Computed values

compound, space group, system, measured, theory, volume per atom [Å^3/atom]
Al3FeCo2Ni2, No. 107, [100] axis strained uniaxially by +1.6%, -, MACE-MPA-0 (machine-learned potential), 11.9
ordered GaTe0.25Se0.5S0.25, No. 156, biaxially strained by -1.5% in the (0001) plane, -, PBE+D3(BJ), 24.6
ScFe4Ni5Al2, No. 123, -, -, DFT (PBE), 12.2
Li2Si2O5, No. 37, biaxially strained by +2% in the (001) plane, "unstrained Li2Si2O5 (Ccc2): volume 11.23 Å³/atom (293 K, diffraction)", rigid-ion Morse (force field), 11.9
MgZnSnO4, No. 74, P = 6 GPa, -, PET-OMAD-S (machine-learned potential), 11.3
HfTi2GeO8, No. 25, -, -, MACE-MPA-0 (machine-learned potential), 12.2
Pb3F5I, No. 36, P = 3 GPa, -, DFT (PBEsol), 18.5
ordered GeS0.5Se0.5, No. 31, -, -, rVV10, 23.7
Pb2TiSiO6, No. 123, -, -, vdW-DF-C09, 11.3
MgSnO3, R32, -, -, rigid-ion Morse (force field), 11.4
Au, Im-3m, -, Au (Fm-3m): volume 16.96 Å³/atom (diffraction), r2SCAN meta-GGA, 17.7
B19′ NiTi, -, biaxially strained by -1.5% in the (010) plane, unstrained NiTi (P21/m): volume 13.64 Å³/atom (diffraction), PET-MAD-S 1.6 (machine-learned potential), 13.4